Calculations on cobalt gallium germanide (CoGaGe) (space group F$\bar{4}$3m) with rSCAN yield a volume of 14.5 Å³ per atom.

With GGA-PBEsol, we obtain for intermetallic SrCa$_{3}$Ag (space group Pm$\bar{3}$m) a resistivity at 300 K of 19.5 μΩ cm.

With PET-OMAD-S (machine-learned potential), we obtain for ordered Ba$_{0.25}$Ca$_{0.75}$ZnGe (space group C2/m) ([001] axis strained uniaxially by -2.4%) a volume of 22.2 Å³ per atom.

With LDA, we obtain for intermetallic ZrWFe$_{2}$ (space group P4/mmm) (remark: doubtful: it includes the strain energy of another functional's geometry) an energy of formation of -0.02 eV per atom.

Calculations on BaFeSO$_{6}$ (space group P312) with GGA-PBEsol yield an elastic constant C44 of 41.27 GPa, a largest spin moment on one atom of 1.590 μB, a Poisson's ratio (Hill average) of 0.307, a longitudinal speed of sound in a polycrystal of 6.437 km/s, a transverse speed of sound in a polycrystal of 3.395 km/s and an elastic Debye temperature of 488.4 K.

Calculations on strontium molybdenum oxide (SrMo$_{2}$O$_{4}$) (space group I4$_{1}$/amd) with r²SCAN (remark: without LO-TO splitting) yield a top optical phonon of 591 cm⁻¹.

Calculations on BiTeS (space group C2/m) ([010] axis strained uniaxially by +2.4%) with GGA-PBEsol (remark: without LO-TO splitting) yield a top optical phonon of 182 cm⁻¹.

With r²SCAN, we obtain for AgCaAlTe3 (space group P1) a highest zone-centre vibration of the computed cell of 322.5 cm⁻¹ and a hole mass (harmonic mean over directions) of 0.533 m_e.

Calculations on La$_{2}$NbAsO$_{8}$ (space group I$\bar{4}$m2) (+1% (100) biaxial strain) with GGA-PBEsol yield a static permittivity of 12.6.

Calculations on intermetallic Pt$_{2}$FePd$_{5}$ (space group I4/mmm) with PET-OMat-S (machine-learned potential) yield a bulk modulus of 149 GPa.

Calculations on intermetallic Pd$_{3}$MgCu$_{2}$ (space group P$\bar{3}$m1) with MACE-MPA-0 (machine-learned potential) yield a volume of 14.8 Å³ per atom.

With r²SCAN, we obtain for chalcopyrite AgAlS$_{2}$ a density of 3.903 g/cm³, a mean distance to the nearest neighbour of 2.333 Å, a lattice constant a of 5.723 Å, a lattice constant c of 10.34 Å and a mean distance from the Ag site to its 4 nearest neighbours of 2.564 Å. In experiments on it, the density is 3.94 g/cm³ (chalcopyrite) and a = 5.695, c = 10.26 Å (chalcopyrite).

Calculations on rocksalt VC (space group Fm$\bar{3}$m) with r²SCAN yield a volume of 8.9 Å³ per atom. In the lab, it shows a volume of 9.14 Å³/atom (diffraction).

With r²SCAN, we obtain for LuAsTe (space group P4/nmm) an energy of formation of -1.19 eV per atom.

Calculations on ordered In$_{0.25}$Al$_{0.75}$P$_{0.5}$Sb$_{0.5}$ (space group C2) (lattice parameters set to InGa$_{3}$P$_{2}$Sb$_{2}$ values) with GGA-PBEsol yield a lowest optical phonon at the zone centre (negative if imaginary) of 64.45 cm⁻¹.

With PET-OMAD-S (machine-learned potential), we obtain for Zr2Pt2GaSb (space group I-42d) (remark: without LO-TO splitting) a top optical phonon of 232 cm⁻¹.